Crystal  Symmetry  System  Functional  Remark  Result  lab value
orthorhombic ordered PbSe0.25Te0.5S0.25  Cmmm, #65  -  DFT (PBEsol)  -  formation energy -0.40 eV atom⁻¹  -
trigonal V2W7  P-3m1, #164  substitutional rhenium on the tungsten site (next to 1 V and 7 W), on 1 of 28 sublattice sites  DFT (PBEsol)  -  density of states N(E) averaged over approximately E_F ± 0.4 eV 0.435 states/eV per atom  -
monoclinic As3GaIn2  P21, #4  substitutional aluminum on the gallium site, on 1 of 4 sublattice sites  r2SCAN meta-GGA  -  unit-cell parameter a 5.976 Å; unit-cell parameter b 5.959 Å; unit-cell edge length c 9.393 Å; average distance from the impurity site to the 4 nearest atoms 2.468 Å; relative change in volume per atom 0.128 %  -
hexagonal GaMgZn  P-6m2, #187  (11-20)-oriented surface, t_film = 8.7 Å  r2SCAN+D3(BJ)  doubtful  density of states N(E) averaged over approximately E_F ± 0.2 eV 0.382 states/eV per atom  -
monoclinic Ag2AuRbSe2  C2/m, #12  -  r2SCAN meta-GGA  -  hole effective mass (harmonic mean over directions) 0.533 mₑ; VRH shear modulus G 8.01 GPa; Hill-averaged Young's modulus 20.22 GPa; formation energy referenced to the P-3m1 phases of RbAg3Se2 and RbAu3Se2 -15.72 meV atom⁻¹; Poisson's ratio (Hill) 0.262; polycrystalline longitudinal elastic wave velocity v_l 2.049 km/s  -
orthorhombic Cr4N  Fdd2, #43  -  GAM  doubtful: it includes the strain energy of another functional's geometry  formation energy 0.28 eV atom⁻¹  -
tetragonal NiRu2Y3  P4/mmm, #123  (101)-oriented surface, t_film = 9.6 Å  DFT (PBEsol)  -  surface energy γ 1.91 J m-2  -
orthorhombic O2Sr  Cmcm, #63  (100)-oriented surface, t_film = 12.9 Å  EV93  -  IP 3.50 eV  -
tetragonal CoNiPt2  P4/mmm, #123  -  DFT (PBEsol)  doubtful  E_MAE (easy axis > 0) 0.826 meV atom⁻¹; MAE per unit volume (positive for easy-axis anisotropy) 10.26 MJ/m³  -
YAlN2  Pna21  (100) surface, 11.9 Å film  DFT (PBEsol)  -  surface energy γ 1.47 J m-2  -
cubic perovskite BaNbO3  Pm-3m  Re substituting for Nb, 1 in 8  MS-PBEl  doubtful  density of states N(E) averaged over approximately E_F ± 0.4 eV 0.244 states/eV per atom  -
cubic Cl6Cs2NaYb  Fm-3m, #225  substitutional oxygen on the chlorine site, on 1 of 24 sublattice sites  DFT (PBEsol)  -  unit-cell parameter a 10.54 Å; relative change in volume per atom -1.096 %  -
orthorhombic AuGa5Ti6  Immm, #71  (001)-oriented surface, t_film = 17.7 Å  DFT-LDA  -  WF 4.04 eV  -
tetragonal B2BaIr2  I4/mmm, #139  -  r2SCAN meta-GGA  -  unit-cell parameter a 3.943 Å; unit-cell edge length c 11.45 Å; D_calc 10.13 g/cc; average nearest-neighbor distance 2.391 Å; min. internuclear distance 2.119 Å  a = 3.935 Å
orthorhombic O2Pb  Pnnm, #58  (100)-oriented surface, t_film = 12.5 Å  r2SCAN meta-GGA  -  surface energy γ 0.95 J m-2  -
rhombohedral ordered Cd0.8Zn0.2Se0.4Te0.6  R3m, #160  -  DFT (PBEsol)  -  B_0 47 GPa  -